First-principles data

Compound; Symmetry; Case; Functional; Remark; Result; experiment
CaCl6LaNa; P3, #143; -; HISS; -; calculated energy gap 6.78 eV; -
BaIrO6Rh; P312, #149; -1% [0001] uniaxial strain; r2SCAN meta-GGA; -; calculated energy gap 0.00 eV; -
C2Hf4InZn; P-6m2, #187; -; SevenNet-0 (machine-learned potential); -; "c44 43.12 GPa; Poisson's ratio (Voigt–Reuss–Hill average) 0.328; isotropic aggregate VP 4.089 km s⁻¹; polycrystalline transverse sound velocity 2.068 km s⁻¹; Debye temperature ΘD from the average sound velocity 267.1 K"; -
hydrogen; I4/mmm, #139; 1 GPa; HSE06+D3; doubtful: two programs disagree under rVV10; volume per atom 8.5 Å^3/atom; -
SnSi7; P-4m2; +1% biaxial strain in the (001) plane; DFT (PBEsol); doubtful: the gap is so narrow that the bands may be crossed or inverted; calculated lowest direct bandgap 0.239 eV; -
Al2AsBiTe4; P2/m, #10; -; PET-OMat-S (machine-learned potential); -; B0 45 GPa; -
C2Cr2Sr; I4/mmm, #139; +1% (001) biaxial strain; N12; -; frequency of the lowest Γ-point optical mode (negative values denote imaginary frequencies) 92.29 cm⁻¹; -
CHfNb; Pmn2_1, #31; -; HSE03; -; calculated energy gap 0.00 eV; -
Al5P2SbAs2; C2; -; DFT-LDA; doubtful: it includes the strain energy of another functional's geometry; formation energy referenced to the C2 phases of Al5P2As3 and Al5P2Sb3 7.903 meV atom⁻¹; -
K3Sc3Se2STe3; Cm; -; DFT (PBEsol); -; "hole effective mass mh* harmonically averaged over directions 0.308 m_0; shear modulus (VRH average) 24.18 GPa; modulus of elasticity (Hill average) 60.12 GPa; largest normal-mode wavenumber at the simulation cell's Brillouin-zone center 271.2 cm⁻¹; formation energy referenced to the R3m phases of KScSeTe and KScSTe 0.767 meV atom⁻¹; Poisson's ratio (Voigt–Reuss–Hill average) 0.243"; -
ZnY2GeO6; R-3; -; HSE06 hybrid DFT; -; ΔHf -2.64 eV atom⁻¹; -
Nb2Ni; Fmmm, #69; -; r²SCAN+rVV10; -; volume per atom 15.3 Å^3/atom; -
MoSiW2; P4_2/mmc, #131; at the lattice parameters of V2MoSi; DFT (PBEsol); -; intrinsic resistivity at 300 K 9.4 μΩ cm; -
Al6FeMn3Ni2; Cmmm, #65; -; DFT-LDA; doubtful: it includes the strain energy of another functional's geometry; ΔHf -0.41 eV atom⁻¹; -
Cd7S4Se3; R3m; -; AK13; -; hole effective mass mh* harmonically averaged over directions 0.636 m_0; -
manganese monogermanide; P2_13, #198; -; DFT-LDA; -; "D(E) averaged from about 0.2 eV below to about 0.2 eV above EF 0.481 states/eV per atom; spin polarisation near the Fermi level -26.13 %; maximum local spin moment 2.423 μB"; ordered moment = 1.81 μB (for Mn, in a model of a helix of constant moment, at 1.8 K, by neutron diffraction, on a powder)